Computed values

- Pt2HfS4Se2 in P-3m1, no. 164: optB86b-vdW conduction-band effective mass 0.60 m₀
- rhombohedral AlBiO3, +4.5% shear strain between [1-100] and [11-20]: DFT (PBEsol) lowest ω_opt(Γ) (< 0 if imaginary) 78.02 1/cm, ⟨ε∞⟩ 6.220, orientationally averaged refractive index in the long-wavelength limit 2.494
- AlPtRhTi in I-4m2, no. 119: SCAN (remark: doubtful: it includes the strain energy of another functional's geometry) heat of formation -1.24 eV/atom
- Bi3Zn4Ba2P in C222, no. 21: DFT (r2SCAN) (remark: doubtful) DOS near EF (about ±0.2 eV) 0.233 states/eV per atom
- FeInCaF6 in P312, no. 149: DFT (LDA) total magnetic moment per atom 0.56 μB per atom
- Zr2HfO3 in P-62c, no. 190: MACE-MPA-0 (machine-learned potential) mean atomic volume 12.8 Å³/atom
- InAuNi2 in P4/mmm, no. 123: DFT (PBEsol) electrical resistivity at 300 K 11.0 micro-ohm cm
- Pt3Sc2Ca in P4/mmm, no. 123: DFT (r2SCAN) heat of formation -1.23 eV/atom
- VRuTa3N5 in P3m1, no. 156: PBEsol+DMFT max. long-lived d moment (PM state) 0.580 μB, max. d-shell μ_inst 1.806 μB, quasiparticle mass renormalisation 1.362
- MgCd2HgTe4 in P-42m: optB86b-vdW mean atomic volume 35.0 Å³/atom
- ordered Sc0.5In0.5N in I4_1/amd, no. 141, +1.5% biaxial strain in the (001) plane, other dimensions held: DFT (r2SCAN) average nearest-neighbor distance ⟨dNN⟩ 2.259 Å, shortest Sc–neighbor distance in the first coordination shell 2.235 Å, distance from scandium to the furthest atom in its first coordination sphere 2.337 Å
- CsCl-type MnRh, on the lattice of RhGa: hybrid DFT (HSE06) (remark: without LO-TO splitting) maximum zone-center phonon frequency (no LO-TO splitting) 256 1/cm
- AuCrHf2C in P4/mmm, no. 123, at 4 GPa: PBEsol+DMFT max. long-lived d moment (PM state) 0.586 μB, max. d-shell μ_inst 1.992 μB, quasiparticle mass renormalisation 1.297
- AgPtCu in P4/nmm: MACE-MPA-0 (machine-learned potential) elastic tensor component C44 64.65 GPa, Poisson's ratio (Voigt–Reuss–Hill average) 0.353, longitudinal sound speed in the polycrystalline material 3.800 km s⁻¹, polycrystalline shear wave velocity 1.813 km s⁻¹, Debye temperature from elastic constants 245.4 K
- Si-III, +2.4% uniaxial strain along [111]: vdW-DF3-opt1 mean atomic volume 18.6 Å³/atom; vs measured: unstrained Si (Ia-3): volume 18.26 Å³/atom (diffraction)
- TiCu2Pd in P4/mmm: WC total magnetic moment per atom 0.29 μB per atom
- ordered HgGe0.5Si0.5Sb2 in I-4, no. 82: DFT (PBEsol) elastic tensor component C44 28.92 GPa, Poisson's ratio (Voigt–Reuss–Hill average) 0.307, longitudinal sound speed in the polycrystalline material 3.423 km s⁻¹, polycrystalline shear wave velocity 1.805 km s⁻¹, Debye temperature from elastic constants 192.5 K
- Ti2CN in Cmc2_1, no. 36: DFT (r2SCAN) density 4.952 g/cm3, average nearest-neighbor distance ⟨dNN⟩ 2.163 Å, a 5.384 Å, b 5.915 Å, lattice parameter c 5.128 Å, Ti-site bond length averaged over the 6 nearest neighbours 2.175 Å
- Ag3Cs3Sb2 in R-3m, no. 166: PET-OMAD-S (machine-learned potential) incompressibility 18 GPa
- CdI2-type VI2 in P-3m1, +3% uniaxial strain along [1-100], other dimensions held: GAM maximum local spin moment 2.810 μB
- ZrAuGe2 in P4/mmm: hybrid DFT (HSE06) (remark: without LO-TO splitting) maximum zone-center phonon frequency (no LO-TO splitting) 214 1/cm
- VTi3Zr2O2 in Imm2, no. 44, -2.4% uniaxial strain along [010]: PBEsol+DMFT max. long-lived d moment (PM state) 0.364 μB, max. d-shell μ_inst 1.943 μB, quasiparticle mass renormalisation 1.231
- HgCaBr2 in R-3m, no. 166: DFT (PBEsol) harmonic mean of the directional hole effective masses 1.715 m₀, Hill shear modulus 4.51 GPa, Young's modulus (Voigt–Reuss–Hill average) 11.44 GPa, elastic tensor component C11 23.82 GPa, elastic tensor component C12 5.84 GPa
- Hf2Pt2Se7Te in P3m1, at 8 GPa: r²SCAN+rVV10 a 3.699 Å, lattice parameter c 21.15 Å, density 9.461 g/cm3, average nearest-neighbor distance ⟨dNN⟩ 2.573 Å, shortest Se–neighbor distance in the first coordination shell 2.482 Å, distance from selenium to the furthest atom in its first coordination sphere 2.645 Å